NiH2P2O6·6H2O (P21/c): theory against experiment

Volume. Calculations give 8.68 Å³/atom with r2SCAN+U+rVV10. Experiment gives 9.17 Å³/atom (223 K, diffraction).